{"compound": "V3ReW2P6", "space_group": "P-31m", "method": "r2SCAN+SOC", "volume [Å³ per atom]": 13.7}
{"compound": "Nb5Ag", "space_group": "Cmmm", "system": "under uniaxial strain of -3% in the [100] direction", "method": "MACE-MPA-0 (machine-learned potential)", "volume [Å³ per atom]": 17.9}
{"compound": "Cs2V2TeSSe4", "space_group": "P1", "method": "LDA", "volume [Å³ per atom]": 28.7}
{"compound": "NiB4", "space_group": "R-3m", "system": "+2% biaxial strain in the (0001) plane", "method": "PBEsol", "volume [Å³ per atom]": 7.4}
{"compound": "Ga2Al2Te3Se3", "space_group": "Cm", "method": "optB86b-vdW", "volume [Å³ per atom]": 26.1}
{"compound": "BaTiP2O8", "space_group": "P-3m1", "method": "r2SCAN", "volume [Å³ per atom]": 14.1}
{"compound": "MgZn2Se2Te", "space_group": "Cm", "method": "r2SCAN", "volume [Å³ per atom]": 26.0}
{"compound": "TaSi5C6", "space_group": "P3m1", "method": "PET-OMAD-S (machine-learned potential)", "volume [Å³ per atom]": 11.0}
{"compound": "Ba2LaRuO6", "space_group": "R-3", "method": "HSE06", "remark": "not the ground state", "volume [Å³ per atom]": 15.5, "experiment": "Ba2LaRuO6 (P-1): volume 15.59 Å³/atom (diffraction)"}
{"compound": "LaCu2SnGe", "space_group": "I4mm", "method": "AM05", "volume [Å³ per atom]": 19.3}
{"compound": "NaScAs2O7", "space_group": "C2", "method": "SevenNet-l3i5 (machine-learned potential)", "volume [Å³ per atom]": 13.6}
{"compound": "Au5Ni", "space_group": "P4/mmm", "method": "MACE-MPA-0 (machine-learned potential)", "volume [Å³ per atom]": 16.9}
{"compound": "B8 aluminum monophosphide", "system": "external pressure of 2 GPa", "method": "MACE-MPA-0 (machine-learned potential)", "volume [Å³ per atom]": 15.9}
{"compound": "NaGeP", "space_group": "P3m1", "method": "PBEsol", "volume [Å³ per atom]": 21.5}
{"compound": "Sc3Ni2Zn", "space_group": "P4/mmm", "system": "+2.4% isotropic strain within the (100) plane", "method": "AM05", "volume [Å³ per atom]": 16.6}
{"compound": "Zr2Si3C4Ge", "space_group": "R3m", "system": "external pressure of 6 GPa", "method": "r2SCAN", "volume [Å³ per atom]": 14.1}
{"compound": "BaPdCuGa", "space_group": "R3m", "system": "+3% isotropic strain within the (0001) plane", "method": "PBEsol", "volume [Å³ per atom]": 23.6}
{"compound": "Ga2BiAsO8", "space_group": "Cmmm", "method": "LDA", "volume [Å³ per atom]": 10.6}
{"compound": "AgCuIn2Te4", "space_group": "I-42m", "system": "+2% isotropic strain within the (001) plane", "method": "N12", "volume [Å³ per atom]": 32.1}
{"compound": "MoSnO4", "space_group": "P2_13", "system": "+1.5% isotropic strain within the (001) plane", "method": "r2SCAN+SOC", "volume [Å³ per atom]": 16.8}
{"compound": "diindium selenide", "space_group": "P-3m1", "system": "-1% isotropic strain within the (11-20) plane", "method": "PBEsol", "volume [Å³ per atom]": 25.9}
{"compound": "diamond-cubic germanium", "space_group": "Fd-3m", "system": "external pressure of 1 GPa", "method": "LDA", "volume [Å³ per atom]": 21.6, "experiment": "Ge (Fd-3m) at ambient pressure: volume 22.63 Å³/atom (diffraction)"}
{"compound": "strontium titanium trioxide", "space_group": "R-3", "method": "PBEsol", "volume [Å³ per atom]": 13.0, "experiment": "SrTiO3 (Pm-3m): volume 11.85 Å³/atom (diffraction)"}
{"compound": "Ta2NbIr", "space_group": "Fm-3m", "method": "LDA", "volume [Å³ per atom]": 16.2}
{"compound": "NbV2", "space_group": "I4_1/amd", "method": "r2SCAN", "volume [Å³ per atom]": 15.1}
{"compound": "LaSc2NO2", "space_group": "P-3m1", "method": "PBEsol", "volume [Å³ per atom]": 12.5}
{"compound": "LiZrSe2", "space_group": "P-3m1", "system": "+0.75% uniaxial strain along [0001]", "method": "TM", "volume [Å³ per atom]": 19.6}
{"compound": "LuVO4", "space_group": "Cmcm", "method": "PBEsol", "volume [Å³ per atom]": 14.2, "experiment": "LuVO4 (I41/amd): volume 12.80 Å³/atom (298 K, diffraction)"}
{"compound": "BaSrAg", "space_group": "I4mm", "method": "r2SCAN", "volume [Å³ per atom]": 40.6}
{"compound": "MnSnF6", "space_group": "R-3", "method": "PET-OMat-S (machine-learned potential)", "remark": "not the ground state", "volume [Å³ per atom]": 16.1, "experiment": "volume 14.93 Å³/atom (diffraction)"}
{"compound": "InPS3Se", "space_group": "P1", "system": "under uniaxial strain of -3% in the [001] direction", "method": "PET-OMAD-S+D3(BJ) (machine-learned potential)", "volume [Å³ per atom]": 22.7}
{"compound": "B19 TiPt", "space_group": "Pmma", "system": "-1% biaxial strain in the (001) plane", "method": "SCAN+rVV10", "volume [Å³ per atom]": 14.8, "experiment": "unstrained TiPt (Pm-3m): volume 16.26 Å³/atom (diffraction)"}